In experiments on V2Sr2O7 (P41), the volume is 14.50 Å³/atom (diffraction). At the DFT (r2SCAN) level, triclinic V2Sr2O7 shows a V/N of 15 Å³/atom.
According to DFT (PBEsol), Nb5N7 (Immm, No. 71) has a V/N of 12 Å³/atom.
According to r²SCAN+D4, AlGaBr4 (I-42m, No. 121) has a V/N of 33 Å³/atom.
According to DFT (r2SCAN), Al3Y (I4/mmm, No. 139) has a V/N of 20 Å³/atom.